Computed values

[r²SCAN] cubic Mg₇Ag (Im3̄m): cell volume per atom = 21.0 Å³/atom
[HSE06+D3] hexagonal PI₃ (P6₃): cell volume per atom = 37.2 Å³/atom
[r²SCAN] CsLi3Zn2Se4 (P-3m1): cell volume per atom = 22.6 Å³/atom
[r²SCAN] tetragonal KAgS (P4/nmm): cell volume per atom = 23.6 Å³/atom
[r²SCAN] monoclinic AlCrVO₇ (P2₁/c): cell volume per atom = 12.5 Å³/atom
[r²SCAN] hexagonal LuGaO₂ (P6₃mc): cell volume per atom = 16.1 Å³/atom
[r²SCAN] orthorhombic LuThPt₂ (Pnma): cell volume per atom = 22.6 Å³/atom
[r2SCAN+rVV10] rhombohedral KScS₂ (R3̄m): cell volume per atom = 22.7 Å³/atom [measured: volume = 22.76 Å³/atom (292 K, diffraction)]
[r²SCAN] monoclinic NbOCl₂ (C2): cell volume per atom = 21.4 Å³/atom
[r2SCAN+U] orthorhombic CsFeO₂ (P2₁2₁2₁): cell volume per atom = 18.7 Å³/atom
[r2SCAN+U] tetragonal Ba₂Co₃O₇ (P4̄2₁m): cell volume per atom = 16.2 Å³/atom
[r2SCAN+U] cubic BiCrO₃ (Fd3̄m): cell volume per atom = 12.4 Å³/atom [measured: BiCrO3 (C2/c): volume = 11.79 Å³/atom (130 K, diffraction)]
[r2SCAN+rVV10] triclinic BaGa₂SnSe₆ (P1): cell volume per atom = 27.7 Å³/atom
[r²SCAN] NdHg5As2 (P4/nmm), no spin: cell volume per atom = 24.9 Å³/atom
[GGA-PBE] orthorhombic CeTi₂N₄ (Cmcm): cell volume per atom = 11.3 Å³/atom
[GGA-PBEsol] Li15Sr2Ga2 (R-3m): cell volume per atom = 21.4 Å³/atom
[r²SCAN] monoclinic Na₂GeTaO₅F (Pc): cell volume per atom = 11.2 Å³/atom
[HSEsol] orthorhombic CsLi₂Bi (Pmmn): cell volume per atom = 32.3 Å³/atom
[r2SCAN+rVV10] tetragonal KTl₂PdBr₅ (P4/mmm): cell volume per atom = 32.9 Å³/atom
[r2SCAN+U] cubic Rb₂PbCl₆ (Fm3̄m): cell volume per atom = 30.3 Å³/atom [measured: volume = 29.46 Å³/atom (diffraction)]
[GGA-PBE] orthorhombic MgF₂ (Pnma): cell volume per atom = 12.4 Å³/atom [measured: MgF2 (P42/mnm): volume = 10.87 Å³/atom (diffraction)]
[r²SCAN] CuVO3 (C2/m): cell volume per atom = 11.1 Å³/atom
[r²SCAN] hexagonal Sr₂ZnPN (P6₃/mmc): cell volume per atom = 21.2 Å³/atom
[r²SCAN] hexagonal ThIr₂B₂ (P6₂22): cell volume per atom = 15.1 Å³/atom